C₂₀H₂₈S₄ (space group No. 2) by r2SCAN+rVV10 → V/N 9.2 Å³/atom; vs measured: volume 9.83 Å³/atom (293 K, diffraction)
ordered Sr₃Sb₀.₅P₁.₅ (space group No. 11) by r2SCAN+rVV10 → V/N 34.0 Å³/atom
ordered Rb₀.₆Na₀.₄I₀.₆Cl₀.₄ (space group No. 139) by r2SCAN+rVV10 → V/N 39.8 Å³/atom
C₁₃H₁₄FIN₂ (space group No. 2) by r2SCAN+rVV10 → V/N 10.1 Å³/atom
RuNi₂MgC (space group No. 123) by r2SCAN meta-GGA → V/N 11.5 Å³/atom
V₂YbO₆ (space group No. 12) by r2SCAN+U → V/N 11.9 Å³/atom
InNiIO₆ (space group No. 102) by r2SCAN meta-GGA → V/N 11.5 Å³/atom
Ti2Rh3Cu (space group P-3m1) by r2SCAN meta-GGA → V/N 13.9 Å³/atom